First-principles data

In the lab, bulk Cu2SiS3 (Cc) shows a band gap of 2.56 eV (powder). At the HSEsol level, the (0 1 0) surface plane of monoclinic Cu2SiS3 (5.5 Å thick) shows a theoretical Eg^dir of 1.018 eV.